Calculated properties

r-BS (R-3m); HSE06+D3; calculated band gap: 2.78 eV [experiment: band gap = 3.1 eV (rhombohedral layered r-BS, powder, 300 K, UV-visible absorption spectroscopy)]
CoBO3 (R-3c); DFT (r2SCAN); calculated band gap: 1.22 eV
BaHg3Po4 (I-42m); r2SCAN+rVV10; calculated band gap: 0.00 eV
Tl2SnI6 (Fm-3m); hybrid DFT (HSE06); calculated band gap: 0.60 eV
Sc5MgOs4 (P4/m); DFT-PBEsol; calculated band gap: 0.00 eV
NaSr2Nb5O10 (Pmc21); DFT (r2SCAN); calculated band gap: 1.41 eV
CdZn2TeI2Br2 (I-4m2); r2SCANh; calculated band gap: 2.64 eV
LuSnSe (P4/nmm); rev-vdW-DF2; calculated band gap: 0.00 eV
ZnAlNOF6 (C2/m); hybrid DFT (HSE06); calculated band gap: 3.85 eV
HfMoC2 (R-3m); DFT (r2SCAN); calculated band gap: 0.00 eV
Mg2Ge5N8 (P21/m); hybrid DFT (HSE06); calculated band gap: 3.26 eV
MgSi16O32 (P2/m); hybrid DFT (HSE06); calculated band gap: 3.25 eV
CaSc2Hf3Co4Bi4Te2 (P3m1); hybrid DFT (HSE06); calculated band gap: 0.18 eV
AlTi4N3 (P63/mmc); DFT (r2SCAN); calculated band gap: 0.00 eV [experiment: band gap = 0 eV (a metal, no gap)]
CaV4O11 (C2/m); DFT (r2SCAN); calculated band gap: 2.31 eV
CaCdHf2O6 (R3); hybrid DFT (HSE06); calculated band gap: 5.29 eV